Formula & Space group & Case & experimental value & Theory & Result \\
\hline
wurtzite AlN & P6$_3$mc & - & a = 3.112 Å (wurtzite, 300 K), density = 3.3 g/cm³ (ceramic, AlN > 97%) & DFT-PBEsol & lattice constant a 3.114 Å; lattice constant c 4.984 Å; density 3.253 g/cm³; mean distance to the nearest neighbour 1.891 Å; mean distance from N to its 4 nearest neighbours 1.894 Å \\
wurtzite MgSe & P63mc & - & a = 4.145, c = 6.723 Å (hexagonal); MgSe (rock salt, Fm-3m): density = 4.2 g/cm³ & DFT-PBEsol & lattice constant a 4.220 Å; lattice constant c 6.783 Å; density 3.279 g/cm³; mean distance to the nearest neighbour 2.569 Å \\
K4ZnP2 & R-3m & - & a = 5.664, c = 26.101 Å (diffraction) & DFT-PBEsol & lattice constant a 5.580 Å; lattice constant c 25.94 Å; density 2.021 g/cm³; mean distance to the nearest neighbour 2.811 Å \\
GeSiC2 & R3m & +2% biaxial strain in the (0001) plane & - & DFT-PBEsol & lattice constant a 3.210 Å; lattice constant c 16.09 Å; density 4.327 g/cm³; mean distance to the nearest neighbour 1.781 Å; shortest distance from Si to its first shell of neighbours 1.960 Å; longest distance from Si to its first shell of neighbours 1.960 Å \\
Si$_3$Sn & Fmm2 & (001) biaxial strain, ε = +1% & - & DFT-r2SCAN & lattice constant a 4.064 Å; lattice constant b 9.736 Å; lattice constant c 10.10 Å; density 3.372 g/cm³; mean distance to the nearest neighbour 2.426 Å; shortest distance from Si to its first shell of neighbours 2.380 Å \\
rock salt SrTe & Fm$\bar{3}$m & - & a = 6.65 Å (rock salt), density = 4.83 g/cm³ (rock-salt) & DFT-PBEsol & lattice constant a 6.614 Å; density 4.940 g/cm³; mean distance to the nearest neighbour 3.307 Å; mean distance from Sr to its 6 nearest neighbours 3.307 Å \\
vacancy-ordered double perovskite Cs$_2$I$_6$Te & - & - & a = 11.72 Å (cubic), density = 4.83 g/cm³ (K2PtCl6 type, calculated from X-ray cell, X-ray powder diffraction) & DFT-r2SCAN & lattice constant a 11.90 Å; density 4.556 g/cm³; mean distance to the nearest neighbour 3.235 Å \\
Pd2In3 & P-3m1 & - & a = 4.52, c = 5.49 Å (D5_13) & DFT-PBEsol & lattice constant a 4.529 Å; lattice constant c 5.527 Å; density 9.425 g/cm³; mean distance to the nearest neighbour 2.741 Å \\
CdSe$_2$Zn & R3m & - & - & DFT-PBEsol & lattice constant a 4.134 Å; lattice constant c 20.45 Å; density 5.524 g/cm³; mean distance to the nearest neighbour 2.491 Å \\
Mo$_2$Ti & I4/mmm & - & - & DFT-PBEsol & lattice constant a 3.112 Å; lattice constant c 9.495 Å; density 8.661 g/cm³; mean distance to the nearest neighbour 2.678 Å \\
AlB2-type B$_2$Sc & - & external pressure of 15 GPa & B2Sc (P6/mmm) at ambient pressure: a = 3.15, c = 3.52 Å (diffraction), density = 3.667 g/cm³ (X-ray density) & DFT-PBEsol & lattice constant a 3.067 Å; lattice constant c 3.397 Å; density 3.995 g/cm³; mean distance to the nearest neighbour 1.998 Å; shortest distance from B to its first shell of neighbours 1.771 Å; longest distance from B to its first shell of neighbours 1.771 Å \\
γ-TiAl & P4/mmm & - & TiAl (tetragonal P4/mmm): a = 2.831, c = 4.067 Å (phase in multiphase Ta-doped Ti-Al alloy, XRD Rietveld refinement); TiAl (γ, tetragonal, P4/mmm): density = 3.84 g/cm³ & DFT-PBEsol & lattice constant a 2.794 Å; lattice constant c 4.041 Å; density 3.939 g/cm³; mean distance to the nearest neighbour 2.794 Å \\
hcp Sc & P6$_3$/mmc & external pressure of 4 GPa & Sc (hcp, P63/mmc) at ambient pressure: a = 3.3, c = 5.23 Å; Sc (hex, P63/mmc) at ambient pressure: density = 2.99 g/cm³ & DFT-PBEsol & lattice constant a 3.212 Å; lattice constant c 4.968 Å; density 3.364 g/cm³; mean distance to the nearest neighbour 3.100 Å; shortest distance from Sc to its first shell of neighbours 3.100 Å; longest distance from Sc to its first shell of neighbours 3.212 Å \\
Al$_2$N$_3$Sc & I$\bar{4}$m2 & [110] axis strained uniaxially by -1% & - & DFT-PBEsol & lattice constant a 3.191 Å; lattice constant c 13.72 Å; density 3.351 g/cm³; mean distance to the nearest neighbour 1.941 Å; shortest distance from Al to its first shell of neighbours 1.916 Å; longest distance from Al to its first shell of neighbours 1.918 Å \\
zinc blende InP & F$\bar{4}$3m & (111) biaxial strain, ε = -1% & unstrained InP (cubic, F-43m): a = 5.869 Å, density = 4.81 g/cm³ (300 K) & DFT-PBEsol & lattice constant a 5.852 Å; density 4.833 g/cm³; mean distance to the nearest neighbour 2.531 Å; shortest distance from P to its first shell of neighbours 2.531 Å; longest distance from P to its first shell of neighbours 2.542 Å; strain normal to the (111) plane 0.616 % \\
sphalerite-type CdSe & - & (111) biaxial strain, ε = +2.4% & unstrained CdSe (zincblende, F-43m): density = 5.655 g/cm³ (300 K); unstrained CdSe (β (cubic), F-43m): a = 6.05 Å & DFT-PBEsol & lattice constant a 6.145 Å; density 5.485 g/cm³; mean distance to the nearest neighbour 2.645 Å; shortest distance from Cd to its first shell of neighbours 2.645 Å; longest distance from Cd to its first shell of neighbours 2.667 Å; strain normal to the (111) plane -2.137 % \\
WMoC & I-4m2 & - & - & DFT-PBEsol & lattice constant a 4.270 Å; lattice constant c 7.983 Å; density 13.32 g/cm³; mean distance to the nearest neighbour 2.068 Å \\
hcp Cd & P6$_3$/mmc & external pressure of 2 GPa & Cd (hcp, P63/mmc) at ambient pressure: a = 2.979, c = 5.617 Å (298 K), density = 8650 kg/m³ (293 K) & DFT-r2SCAN & lattice constant a 2.941 Å; lattice constant c 5.667 Å; density 8.793 g/cm³; mean distance to the nearest neighbour 2.941 Å; shortest distance from Cd to its first shell of neighbours 2.941 Å; longest distance from Cd to its first shell of neighbours 3.303 Å \\
Ti2CSn MAX phase & P63/mmc & -1% uniaxial strain along [0001] & unstrained Ti2CSn (MAX phase, P63/mmc): a = 3.16, c = 13.67 Å; unstrained Ti2CSn (P63/mmc): density = 6.36 g/cm³ & DFT-PBEsol & lattice constant a 3.146 Å; lattice constant c 13.49 Å; density 6.500 g/cm³; mean distance to the nearest neighbour 2.320 Å; shortest distance from Ti to its first shell of neighbours 2.122 Å; longest distance from Ti to its first shell of neighbours 2.122 Å \\
InAlN2 & P3m1 & +1.6% biaxial strain in the (0001) plane & - & DFT-PBEsol & lattice constant a 3.360 Å; lattice constant c 5.403 Å; density 5.338 g/cm³; mean distance to the nearest neighbour 1.965 Å; shortest distance from In to its first shell of neighbours 2.107 Å; longest distance from In to its first shell of neighbours 2.184 Å \\
antifluorite Li$_2$O & - & external pressure of 4 GPa & Li2O (Fm-3m) at ambient pressure: density = 2013 kg/m³ (298 K); Li2O (antifluorite, Fm-3m) at ambient pressure: a = 4.628 Å & DFT-PBEsol & lattice constant a 4.520 Å; density 2.150 g/cm³; mean distance to the nearest neighbour 1.957 Å; shortest distance from Li to its first shell of neighbours 1.957 Å; longest distance from Li to its first shell of neighbours 1.957 Å; change in volume -4.258 % \\
D022 Ga$_3$Ta & - & - & a = 3.796, c = 8.704 Å (D022) & DFT-PBEsol & lattice constant a 3.776 Å; lattice constant c 8.634 Å; density 10.52 g/cm³; mean distance to the nearest neighbour 2.670 Å; shortest distance from Ta to its first shell of neighbours 2.670 Å; longest distance from Ta to its first shell of neighbours 2.868 Å \\
BN & P$\bar{6}$m2 & (0001) biaxial strain, ε = +3% & unstrained BN (phase not stated): density = 2.2 g/cm³ (293 K); unstrained BN (α-BN, graphite type, P-6m2): a = 2.504, c = 6.674 Å & rev-vdW-DF2 & lattice constant a 2.587 Å; lattice constant c 6.494 Å; density 2.189 g/cm³; mean distance to the nearest neighbour 1.494 Å; shortest distance from B to its first shell of neighbours 1.494 Å; longest distance from B to its first shell of neighbours 1.494 Å \\
Ba$_2$HN & R$\bar{3}$m & (0001) biaxial strain, ε = +0.5% & unstrained Ba2HN (R-3m): a = 4.026, c = 20.493 Å (293 K, diffraction) & DFT-PBEsol & lattice constant a 3.987 Å; lattice constant c 20.37 Å; density 5.146 g/cm³; mean distance to the nearest neighbour 2.804 Å; shortest distance from N to its first shell of neighbours 2.744 Å; longest distance from N to its first shell of neighbours 2.744 Å \\